Simulation summary

compound & space group & system & theory & remark & result & expt. \\
\hline
ordered Ba$_{0.5}$Sr$_{0.5}$Hf$_{0.5}$Ti$_{0.5}$O$_{3}$ & No. 129 & - & r2SCAN meta-GGA & - & ΔH$_{f}$ -3.51 eV/atom & - \\
W-Cu-Al compound W$_{2}$CuAl$_{5}$ & No. 123 & +1.6% uniaxial strain parallel to [100] & DFT (PBE) & - & volume 14.9 A^3/atom & - \\
Hf$_{2}$CoNiSi$_{2}$ (hafnium cobalt nickel silicide) & No. 160 & - & DFT (PBEsol) & - & lattice parameter a 4.053 angstrom; lattice parameter c 19.80 angstrom; ρ 9.386 g/cm^3; average distance from each atom to its closest neighbor 2.468 angstrom; shortest Ni–X distance (X in the first shell) 2.476 angstrom; longest Ni bond length in the first coordination shell 2.500 angstrom & - \\
wurtzite indium arsenide & - & +0.5% isotropic strain within the (11$\bar{2}$0) plane & PET-OMat-S (machine-learned potential) & without LO-TO splitting & highest Γ-point phonon frequency 198 cm⁻¹ & InAs (P63mc): highest zone-centre phonon 217.2 cm⁻¹ (nanostructure, 78 K, Raman scattering) \\
PbCdS$_{2}$ (lead cadmium sulfide) & No. 160 & external pressure of 6 GPa & DFT (PBE) & - & dilatation ΔV/V -11.71 % & - \\
ordered Si$_{0.5}$Ge$_{2.5}$N$_{4}$ & No. 6 & +1.5% shear deformation between [010] and [001] & PET-OMat-S (machine-learned potential) & - & strain energy 0.626 meV/atom; shear stress component 1.066 GPa & - \\
Lu-Y-Os-Cu compound LuYOsCu & No. 216 & - & DFT (PBEsol) & - & lowest zone-center optical phonon frequency (negative if imaginary) 103.4 cm⁻¹ & - \\
In$_{2}$AlP$_{3}$ (indium aluminum phosphide) & No. 156 & +1.6% [0001] uniaxial strain, lateral dimensions fixed & DFT (PBE) & - & computed band-gap energy 0.93 eV & - \\
Pt-Al compound PtAl$_{4}$ & No. 87 & - & EAM (force field) & - & lowest zone-center optical phonon frequency (negative if imaginary) 135.4 cm⁻¹ & - \\
Si$_{2}$CGe & No. 8 & +2% isotropic strain within the (010) plane & CHGNet 0.3.0 (machine-learned potential) & doubtful: it relaxed to a cell whose proportions differ from the given one's by over 8% & strain energy 8.182 meV/atom; direction-averaged in-plane stress σ$_{ip}$ (positive for tension) 4.225 GPa & - \\
AgIn4AuSn4 & C2 & on the lattice of CuIn4AuSn4 & DFT (PBEsol) & - & average distance from each atom to its closest neighbor 2.810 angstrom; average of the 8 shortest interatomic distances from the Ag site 2.822 angstrom & - \\
BaPbTi$_{2}$O$_{6}$ (barium lead titanium oxide) & No. 25 & - & SCAN & - & computed minimum direct energy gap 2.555 eV & - \\
MgCrO$_{4}$ (magnesium chromate) & No. 141 & - & MACE-MPA-0 (machine-learned potential) & - & volume 12.0 A^3/atom & MgCrO4 (Cmcm): volume 11.78 Å³/atom (diffraction) \\
hexagonal LaH$_{3}$O$_{3}$ & - & lattice fixed to that of PrH$_{3}$O$_{3}$ & DFT (PBE) & - & average distance from each atom to its closest neighbor 1.199 angstrom; average of the 15 shortest interatomic distances from the La site 2.693 angstrom & - \\
ordered ZnSe$_{0.5}$Te$_{0.5}$ & No. 160 & -1.2% isotropic strain within the (0001) plane & DFT (PBEsol) & - & lattice parameter a 4.091 angstrom; lattice parameter c 81.68 angstrom; ρ 5.677 g/cm^3; average distance from each atom to its closest neighbor 2.491 angstrom; shortest Te–X distance (X in the first shell) 2.567 angstrom; longest Te bond length in the first coordination shell 2.625 angstrom & - \\
ordered In$_{0.4}$Al$_{0.6}$As & No. 5 & +2% isotropic strain within the (001) plane & PBE+D3(BJ) & - & harmonic average of the effective mass of holes over crystal directions 0.110 m_e & - \\
ordered Sc$_{0.6}$Al$_{0.4}$N & No. 166 & +1% isotropic strain within the (11$\bar{2}$0) plane & DFT (PBE) & - & volume 10.5 A^3/atom & - \\
CuGa5Se8 & F-43m & on the lattice of CuAl5Se8 & r2SCAN meta-GGA & - & average distance from each atom to its closest neighbor 2.433 angstrom; average distance from the Ga site to its first coordination shell 2.552 angstrom & - \\
CsBa$_{2}$PBr$_{2}$ & No. 187 & - & LAK & doubtful & harmonic average of the effective mass of holes over crystal directions 3.550 m_e & - \\
ordered Hf$_{0.25}$Ti$_{0.75}$O$_{2}$ & No. 21 & external pressure of 4 GPa & DFT (PBEsol) & - & lattice parameter a 5.394 angstrom; b 9.711 angstrom; lattice parameter c 5.401 angstrom; ρ 5.283 g/cm^3; average distance from each atom to its closest neighbor 1.930 angstrom; shortest O–X distance (X in the first shell) 1.901 angstrom & - \\
ZrSnO$_{4}$ (zirconium tin oxide) & No. 65 & - & PW91 & - & electron effective mass 0.37 m_e & - \\
Sc$_{2}$YAl$_{2}$N$_{5}$ (scandium yttrium aluminum nitride) & No. 166 & - & PET-MAD-S 1.6+D3(BJ) (machine-learned potential) & - & incompressibility 208 GPa & - \\
Pb$_{2}$RuTaO$_{6}$ (lead ruthenium tantalum oxide) & No. 25 & - & AM05 & - & computed band-gap energy 0.00 eV & - \\
vacancy-ordered double perovskite cesium hexachlorostannate & - & - & DFT (PBEsol) & - & computed minimum direct energy gap 2.259 eV & optical gap 3.97 eV (cubic vacancy-ordered double perovskite, powder, UV-visible reflectance/absorption) \\